Task: estimate the DFT-PBEsol result for a neutral niobium vacancy (site 2 of 5) in tetragonal Nb14WZn in P4/mmm (supercell size: 32 atoms).
Answer: density of electronic states g(E) within roughly 0.4 eV on either side of the Fermi level 1.043 states/eV per atom

Task: estimate the DFT-r2SCAN result for phosphorus substituting for boron (site 1 of 5) in monoclinic MgB7 in C2/m (1-in-56 replacement).
Answer: computed largest spacing between adjacent energy levels near the Fermi level 0.833 eV and computed occupied-unoccupied gap 0.266 eV
In the lab, undoped MgB7 (Imma) shows a band gap of 1.9 eV (single crystal, UV-vis spectroscopy).

Q: What does DFT-r2SCAN give for zirconium substituting for niobium in tetragonal Mg4NbRh5 in P4/mmm (1-in-4 replacement)?
A: The lattice parameter a is 3.153 Å, the c is 15.33 Å, the mean dopant-site bond length (CN = 8) is 2.710 Å and the atomic volume change ΔΩ/Ω0 is 0.596 %.

Task: estimate the DFT-HSE06 result for the (110) tetragonal TiTaMo2 surface in P4mm (6.7 Å thin film).
Answer: density of electronic states g(E) within roughly 0.2 eV on either side of the Fermi level 0.935 states/eV per atom

Q: What does DFT-PBEsol give for a neutral cadmium vacancy (site 4 of 4) in trigonal Cd2HgTe3 in P3m1 (relative to the pure elements, supercell of 36 atoms) (remark: doubtful)?
A: The formation energy is 2.32 eV.

Task: estimate the PET-OMat-S (machine-learned potential) result for triclinic Co2S25 in P1 (small pair separation) (remark: doubtful: it includes the strain energy of another functional's geometry).
Answer: defect–defect interaction energy (negative if attractive) -1.325 eV

Task: estimate the DFT-HSE06 result for a (100)-cut slab of V2MnPd8 (roughly 13 angstroms thick, using the ordered phase's crystallographic axes, outermost palladium atoms replaced by silver).
Answer: magnetization M 0.90 μ_B/atom

Task: estimate the DFT-HSE06 result for the (110) surface of Pd5Ni in P4/mmm (5.8 Å film).
Answer: computed bandgap 0.00 eV

Q: What does rMS-RPBEl give for the (110) tetragonal Ta2Mo surface in I4/mmm (6.8 Å thin film) (remark: doubtful: it includes the strain energy of another functional's geometry)?
A: The surface energy is 2.75 J/m^2.

Q: What does DFT-r2SCAN give for cubic Ta2CrRu in Fm-3m?
A: The lattice parameter a is 6.237 Å.

Task: estimate the PET-MAD-S 1.6 (machine-learned potential) result for orthorhombic Ta5Rh in Cmmm.
Answer: frequency of the lowest Γ-point optical mode (negative values denote imaginary frequencies) 84.82 cm-1

Q: What does DFT-HSE06 give for cubic MgTi4O8 in F-43m?
A: The density of electronic states g(E) within roughly 0.4 eV on either side of the Fermi level is 0.280 states/eV per atom.

Q: What does DFT-r2SCAN give for the (0001) rhombohedral Mn3Ga4 surface in R-3m (13.0 Å thin film)?
A: The density of electronic states g(E) within roughly 0.2 eV on either side of the Fermi level is 0.422 states/eV per atom, the spin polarization P close to the Fermi level is -16.44 % and the largest on-site spin moment is 3.289 μB.

Q: What does DFT-HSE06 give for the (100) monoclinic CaInO2Cl surface in C2/m (21.6 Å thin film)?
A: The ionization energy is 7.23 eV.

Task: estimate the DFT-PBEsol result for the (010) orthorhombic ordered Mg0.5Cd0.5S surface in Pmmn (13.2 Å thin film).
Answer: ionization energy 5.31 eV

Task: estimate the MS-PBEl result for sulfur substituting for selenium (site 1 of 4) in rhombohedral Sc2GeSe4 in R3m (1-in-16 replacement).
Answer: computed occupied-unoccupied gap 0.146 eV

Task: estimate the AM05 result for triclinic Ca3Bi3As2PSeS2 in P1.
Answer: me* 1.44 m_0

Task: estimate the PET-OMAD-S+D3(BJ) (machine-learned potential) result for monoclinic SrMg5Te5Se in Cm.
Answer: aggregate shear-wave velocity VS 2.484 km s⁻¹ and θD from elastic constants 280.3 K

Q: What does PET-OMat-S (machine-learned potential) give for the (110) surface of YbB6 in Pm-3m (8.7 Å film)?
A: The surface energy is 2.35 J/m^2.

Task: estimate the r2SCAN+rVV10 result for orthorhombic Ni2B in Pnma.
Answer: density of electronic states g(E) within roughly 0.4 eV on either side of the Fermi level 0.578 states/eV per atom

Task: estimate the DFT-r2SCAN result for a neutral titanium-on-aluminum antisite (site 2 of 2) in orthorhombic Al4TiGeO10 in Amm2 (relative to the pure elements, supercell of 48 atoms).
Answer: formation energy 0.70 eV

Task: estimate the r2SCAN+rVV10 result for InSiTe3 in P-31m.
Answer: lattice parameter a 7.085 Å and c 7.184 Å

Q: What does DFT-r2SCAN give for tin substituting for indium (site 2 of 4) in monoclinic In4NAs3 in P2_1 (1-in-16 replacement)?
A: The lattice parameter a is 7.149 Å, the length of lattice vector b is 7.148 Å, the c is 7.137 Å, the mean dopant-site bond length (CN = 2) is 2.433 Å and the atomic volume change ΔΩ/Ω0 is 0.325 %.

Task: estimate the DFT-r2SCAN result for C substituting for B (3-fold site) in MgCrFe2B4 in Pmmm (1 in 16) (remark: doubtful).
Answer: largest on-site spin moment 1.960 μB

Task: estimate the DFT-r2SCAN result for La3FeAu in C2/m.
Answer: formation energy -0.27 eV atom⁻¹

Task: estimate the HISS result for the (11-20) trigonal MgYAlGe2 surface in P3m1 (8.5 Å thin film).
Answer: computed bandgap 0.57 eV

Task: estimate the HSEsol result for a neutral tin-on-bromine antisite in hexagonal La5Sn3Br in P6_3/mcm (supercell size: 36 atoms).
Answer: density of electronic states g(E) within roughly 0.4 eV on either side of the Fermi level 0.641 states/eV per atom

Task: estimate the DFT-PBEsol result for niobium substituting for vanadium in tetragonal Ta2VO6 in P4_2/mnm (1-in-4 replacement) (remark: not the ground state).
Answer: computed occupied-unoccupied gap 0.000 eV

Q: What does DFT-r2SCAN give for the (110) tetragonal Co4PtAl5 surface in P4/mmm (4.0 Å thin film)?
A: The density of electronic states g(E) within roughly 0.2 eV on either side of the Fermi level is 0.543 states/eV per atom, the spin polarization P close to the Fermi level is -20.57 % and the largest on-site spin moment is 1.630 μB.

Q: What does PET-OMat-S (machine-learned potential) give for Ru6NiCu2Al5 in P4mm?
A: The bulk modulus is 190 GPa.

Task: estimate the r2SCAN+SOC result for the (10-11) hexagonal Au3Cu surface in P6_3/mmc (10.1 Å thin film).
Answer: work function φ 4.82 eV

Q: What does DFT-PBEsol give for iridium substituting for platinum (4-fold site) in monoclinic Pd3Pt2NiGe3 in Pm (1-in-8 replacement)?
A: The density of electronic states g(E) within roughly 0.4 eV on either side of the Fermi level is 0.304 states/eV per atom.